Calculated properties

Q: What does r2SCAN give for Bi2ScGaO6 (P21/c)?
A: The per-atom electron population of the occupied Ga(4s) states is 0.5, the Ga 4s-band center vs. VBM (occupied states) is -6.17 eV, the per-atom electron population of the occupied Ga(4p) states is 0.7, the Ga 4p-band center vs. VBM (occupied states) is -4.30 eV, the per-atom electron population of the occupied O(2p) states is 5.0 and the O 2p-band center vs. VBM (occupied states) is -2.72 eV.

Task: estimate the r²SCAN+rVV10 result for lanthanum gold sulfide (La6AuS5) (#12).
Answer: CIE 1976 lightness 67, CIE 1976 a* coordinate 17, CIELAB b* 35 and chroma (C*ab) 39

In the lab, MgSiO3 (Pbcn) shows a shear modulus of 63 GPa (protoenstatite, 298 K, isotropic average), a density of 3.1 g/cm³ (protoenstatite, theoretical (X-ray) density) and a bulk modulus of 112 GPa (protoenstatite). In the lab, MgSiO3 (orthorhombic) shows a Poisson's ratio of 0.216 (single crystal, 298 K, Hill average from single-crystal elastic constants, Brillouin scattering). In the lab, MgSiO3 (phase not stated) shows a Young's modulus of 90 GPa (ceramic).
Q: What does r2SCAN give for protoenstatite (MgSiO3)?
A: The shear modulus is 69.5 GPa, the Young's modulus (Y) is 174 GPa, the ν is 0.25, the density ρ is 3.10 g cm⁻³, the hydrostatic bulk modulus is 115 GPa and the universal anisotropy is 0.31.

Q: What does r2SCAN give for intermetallic RhIr (#123)?
A: The Fermi-level density of states is 1.06 per eV per atom.

Task: estimate the r2SCAN result for ZrRh5In4 (P4/mmm) (remark: elastically unstable).
Answer: density ρ 10.6 g cm⁻³

Experimentally, Zr3Al2 (tetragonal Zr3Al2 type (tP20), P42/mnm) has a formation enthalpy of -245 kJ/mol, or -0.5079 eV/atom (298 K, solution calorimetry in liquid Al).
Task: estimate the r2SCAN result for Zr3Al2 (P4/mbm).
Answer: formation energy per atom -0.4 eV/atom

Q: What does r²SCAN+U give for Na2NiGaF7 (Imma)?
A: The maximum spin moment within an atomic sphere is 1.74 Bohr magnetons, the average spin splitting in the highest 1 eV of occupied states is 0.013 eV, the avg. spin splitting (CBM to CBM + 1 eV) is 0.031 eV and the min E(other magnetic orders) − min E(altermagnetic orders) is 0.5 meV per magnetic atom.

Q: What does r2SCAN give for MgC2O4 (#14)?
A: The per-atom electron population of the occupied C(2p) states is 1.8, the C 2p-band center vs. VBM (occupied states) is -6.50 eV, the per-atom electron population of the occupied O(2p) states is 4.8 and the O 2p-band center vs. VBM (occupied states) is -3.47 eV.